Calculated properties

GGA-PBE run on aluminium nitride (AlN) finished: isotropic shear modulus μ (Hill approximation) = 121.1 GPa, Hill Young's modulus E_H = 300.3 GPa, C11 = 370.1 GPa, C12 = 126.5 GPa, C13 = 95.85 GPa; vs experiment: shear modulus 127 GPa (typical polycrystalline ceramic, density 3.23 g/cm3), Young's modulus 340 GPa, C11 410 GPa, C12 149 GPa, C13 99 GPa (wurtzite, 298 K)
SevenNet-0 (machine-learned potential) run on L12 Fe3Pt in Pm-3m finished: isotropic shear modulus μ (Hill approximation) = 29.44 GPa, Hill Young's modulus E_H = 83.11 GPa, C11 = 164.2 GPa, C12 = 153.0 GPa, C44 = 73.38 GPa, ν_VRH = 0.412
MACE-MPA-0 (machine-learned potential) run on orthorhombic BaSrSb in Imm2 finished: isotropic shear modulus μ (Hill approximation) = 15.58 GPa, Hill Young's modulus E_H = 39.05 GPa
PBE+D3(BJ) run on rhombohedral Mg2PBr in R3m finished: isotropic shear modulus μ (Hill approximation) = 11.24 GPa, Hill Young's modulus E_H = 30.18 GPa, C11 = 69.73 GPa, C12 = 40.51 GPa, C13 = 14.73 GPa
SevenNet-0 (machine-learned potential) run on NiZrO3 in R-3 finished: isotropic shear modulus μ (Hill approximation) = 56.48 GPa, Hill Young's modulus E_H = 148.9 GPa, ν_VRH = 0.318, v_L (polycrystal) = 6.156 km/s, S-wave velocity of the polycrystalline material = 3.180 km/s, Θ_D (elastic) = 466.0 K
r2SCAN meta-GGA run on wurtzite lanthanum mononitride finished: isotropic shear modulus μ (Hill approximation) = 20.91 GPa, Hill Young's modulus E_H = 58.16 GPa, C11 = 130.7 GPa, C12 = 101.5 GPa, C13 = 80.51 GPa
DFT-LDA run on trigonal In2GaAs3 in P3m1 finished: isotropic shear modulus μ (Hill approximation) = 31.58 GPa, Hill Young's modulus E_H = 81.09 GPa, C11 = 108.8 GPa, C12 = 40.71 GPa, C13 = 35.44 GPa, C33 = 122.2 GPa
PET-OMAD-S+D3(BJ) (machine-learned potential) run on trigonal In2AlSb3 in P3m1 finished: isotropic shear modulus μ (Hill approximation) = 22.28 GPa, Hill Young's modulus E_H = 57.85 GPa, C11 = 82.25 GPa, C12 = 32.78 GPa, C13 = 27.78 GPa, C33 = 88.39 GPa
SevenNet-l3i5 (machine-learned potential) run on tetragonal HfZrTiN3 in I4mm finished: isotropic shear modulus μ (Hill approximation) = 123.3 GPa, Hill Young's modulus E_H = 317.8 GPa, C11 = 420.1 GPa, C12 = 208.5 GPa, C13 = 143.6 GPa, C33 = 429.6 GPa
r²SCAN+D3(BJ) run on orthorhombic Hg3S2Se in Imm2 (remark: doubtful) finished: isotropic shear modulus μ (Hill approximation) = 13.07 GPa, Hill Young's modulus E_H = 36.49 GPa, ν_VRH = 0.396, v_L (polycrystal) = 3.131 km/s, S-wave velocity of the polycrystalline material = 1.302 km/s, Θ_D (elastic) = 146.7 K
GGA-PBEsol run on orthorhombic RuGa2 in Fddd finished: isotropic shear modulus μ (Hill approximation) = 98.70 GPa, Hill Young's modulus E_H = 250.5 GPa, ν_VRH = 0.269, v_L (polycrystal) = 5.704 km/s, S-wave velocity of the polycrystalline material = 3.206 km/s, Θ_D (elastic) = 442.1 K; vs experiment: Debye temperature 450 K (orthorhombic TiSi2 type, ceramic, from elastic constants, ultrasonic pulse echo)
PET-OMat-S+D3(BJ) (machine-learned potential) run on rhombohedral Zr3Si3N8 in R-3m finished: isotropic shear modulus μ (Hill approximation) = 63.67 GPa, Hill Young's modulus E_H = 174.2 GPa, C11 = 299.2 GPa, C12 = 181.6 GPa, C13 = 148.3 GPa, C33 = 430.6 GPa
PET-OMat-S (machine-learned potential) run on cubic Pd4C in Pm-3m finished: isotropic shear modulus μ (Hill approximation) = 41.47 GPa, Hill Young's modulus E_H = 115.3 GPa, C11 = 267.7 GPa, C12 = 127.9 GPa, C44 = 28.83 GPa
PET-OMat-S (machine-learned potential) run on Zr2NbWC4 in C2/m finished: isotropic shear modulus μ (Hill approximation) = 173.9 GPa, Hill Young's modulus E_H = 427.7 GPa, ν_VRH = 0.230, v_L (polycrystal) = 7.468 km/s, S-wave velocity of the polycrystalline material = 4.424 km/s, Θ_D (elastic) = 639.9 K
GGA-PBEsol run on Mg2Pb in Fm-3m finished: isotropic shear modulus μ (Hill approximation) = 22.57 GPa, Hill Young's modulus E_H = 56.70 GPa, C11 = 64.82 GPa, C12 = 25.67 GPa, C44 = 24.83 GPa, ν_VRH = 0.256; vs experiment: shear modulus 28.4 GPa (Voigt average from measured stiffnesses), Young's modulus 68.2 GPa, C11 71.7 GPa, C12 22.1 GPa, C44 30.9 GPa, Poisson's ratio 0.21
PET-OMAD-S (machine-learned potential) run on Lu3ZrN4 in Pm-3m finished: isotropic shear modulus μ (Hill approximation) = 162.4 GPa, Hill Young's modulus E_H = 389.4 GPa, C11 = 435.3 GPa, C12 = 105.9 GPa, C44 = 160.8 GPa, ν_VRH = 0.199